Simulation summary

* ordered Mg0.25Cd0.25Zn0.5O [P3m1]: DFT (PBEsol) elastic-constant Debye temperature TD 335.9 K
* In2SSeTe, isolated sheet: hybrid DFT (HSE06) (remark: doubtful: this k-mesh is coarse for a metal) workfunction 5.81 eV
* B19 MoIr [Pmma]: DFT (PBEsol) density of states within about 0.2 eV of the Fermi energy 0.669 states/eV per atom, average Fermi velocity 5.757 10⁵ m/s, Drude plasma energy ħω_p averaged over directions 6.962 eV, direction-averaged ρλ 6.680 10⁻¹⁶ Ω m²
* NiGa4 [I4/mmm]: DFT (r2SCAN) average volume per atom 16.7 Å3/atom
* MoNbRu6 [P4/mmm], (001) in-plane biaxial strain of +1%: PET-OMat-S (machine-learned potential) average volume per atom 14.7 Å3/atom
* RbYS2 [R-3m]: DFT (PBEsol) average volume per atom 26.4 Å3/atom [experiment: volume 26.95 Å³/atom (302 K, diffraction)]
* zirconium diselenide (ZrSe2) [P42/nmc]: mBJ calculated electronic band gap 0.91 eV [experiment: ZrSe2 (P-3m1): optical gap 1.2 eV (nominal composition, actually Se-deficient, optical measurements)]
* M'-YTaO4 [P2/c], +1% biaxial strain in the (100) plane, other dimensions held: TPSS (remark: doubtful: the k-points may have missed a band edge, or a crossing of bands) average electron effective mass 1.71 m_e
* HfAu2 [I4/mmm]: DFT (PBEsol) ρ0λ within the basal plane 19.60 10⁻¹⁶ Ω m², ρ0λ along c 30.00 10⁻¹⁶ Ω m²
* SnSi2C3 [P3m1]: GW (G₀W₀@PBE) calculated lowest direct bandgap 3.265 eV
* RhRu9 [P-6m2], (0001) in-plane biaxial strain of +2.4%: DFT (r2SCAN) average volume per atom 14.0 Å3/atom
* Ge3Sc2Se3Te3 [C2/m]: DFT (PBEsol) E_f -0.69 eV atom⁻¹